Calculated properties

PBEsol predicts that InAlPSb [R3m] (remark: without LO-TO splitting) has a maximum zone-center phonon frequency (no LO-TO splitting) of 410 cm^-1. WC gives Sr [Im-3m] a DOS within ~0.2 eV of E<sub>F</sub> of 1.245 states/eV per atom and a Fermi velocity averaged over the Fermi surface of 2.713 10⁵ m/s. PBEsol predicts that the Cr-Ga compound Cr<sub>3</sub>Ga [Pm-3n] has a cell volume per atom of 12 Å³ per atom. When it is measured, the volume is 12.58 Å³/atom (diffraction). PBE predicts that Ga2AlSb3 [I-4m2] has a calculated density of 4.887 g/cm3, an average nearest-neighbour interatomic distance of 2.694 Å, a lattice parameter a of 4.404 Å, a lattice constant c of 18.63 Å and a mean bond length between the Sb site and its 4 nearest neighbours of 2.694 Å.